DFT results

- calcium tungstate (P2/c, #13): PBEsol atomic volume 12.7 Å³/atom [observed: CaWO4 (I41/a): volume 13.04 Å³/atom (298 K, diffraction)]
- Al4NP3 (Amm2, #38), under an applied pressure of 8 GPa: r2SCAN atomic volume 16.4 Å³/atom
- Ca2PbTe3 (P-3m1): PBEsol atomic volume 32.1 Å³/atom
- GdYIr3Ga (R3m, #160), under an applied pressure of 4 GPa: HSE06 atomic volume 17.5 Å³/atom
- Pt3Se4Te2 (C2/m): rVV10 atomic volume 23.5 Å³/atom
- cubic indium nitride: mBEEF atomic volume 15.7 Å³/atom [observed: InN (P63mc): volume 15.39 Å³/atom (diffraction)]
- Ru2Co2Ni (P2/m, #10): PBEsol atomic volume 11.8 Å³/atom
- NiTeO (P4/nmm, #129): OFR2 atomic volume 17.7 Å³/atom
- Mg3GaC (Pm-3m): PBEsol atomic volume 16.7 Å³/atom
- Ba2TiSnS6 (R-3, #148): PBEsol atomic volume 23.2 Å³/atom
- dhcp gold: r²SCAN+rVV10 atomic volume 17.3 Å³/atom [observed: Au (Fm-3m): volume 16.96 Å³/atom (diffraction)]
- Fe2Co (P-3m1, #164), -1.5% equibiaxial strain in (0001): EAM (force field) atomic volume 11.2 Å³/atom